Experiment gives Co2MnSn (Fm-3m) a = 5.984 Å.
Task: estimate the PBE result for Co2MnSn in Fm-3m.
Answer: cell length a 5.987 Å

As measured, HgSe (F-43m) has a formation enthalpy of -60 kJ/mol (α, 298.15 K, third-law evaluation, gas flow vapour pressure).
Task: estimate the r2SCAN result for tiemannite (HgSe).
Answer: formation energy from the elements -0.25 eV/atom

As measured, Bi2I4O13 (P212121) has a = 5.683, b = 12.394, c = 16.849 Å (163 K, diffraction, on the paper's own axes).
Task: estimate the B3LYP result for Bi₂I₄O₁₃ in No. 19.
Answer: cell length a 6.024 Å, lattice constant b 12.613 Å and cell parameter along the c axis 17.163 Å

As measured, AgAuTe4 (P2/c) has a band gap of 0 eV (metallic, no gap).
Q: What does HSEsol give for sylvanite (AgAuTe₄)?
A: The calculated E_gap is 0.00 eV.

Experiment gives Bi4GeTe7 (P-3m1) a band gap of 0.17 eV (layered, alternating Bi2Te3 quintuple and GeBi2Te4 septuple layers, PbBi4Te7 type, single crystal, 23 K, ARPES).
Q: What does PBE0 give for Bi4GeTe7 in P-3m1?
A: The calculated direct band gap is 1.78 eV.

In the lab, Os (P63/mmc) shows a longitudinal speed of sound of 5.75 km/s (polycrystal, 293 K), a transverse speed of sound of 3340 m/s (hcp) and a Debye temperature of 500 K (low-temperature value).
Task: estimate the BLYP result for hcp Os.
Answer: longitudinal sound velocity 5.50 km s⁻¹, speed of sound (shear) 3.22 km s⁻¹ and θ_D 432 K

Experimentally, La2O3 (C-form, Ia-3) has an optical gap of 5.6 eV (film, onset of strong absorption, UV absorption edge).
Task: estimate the AM05 result for cubic La₂O₃.
Answer: calculated direct band gap 3.75 eV

As measured, PrFe4P12 (Im-3) has a = 7.815 Å (filled skutterudite).
Q: What does HSEsol give for filled skutterudite PrFe₄P₁₂?
A: The cell length a is 7.693 Å.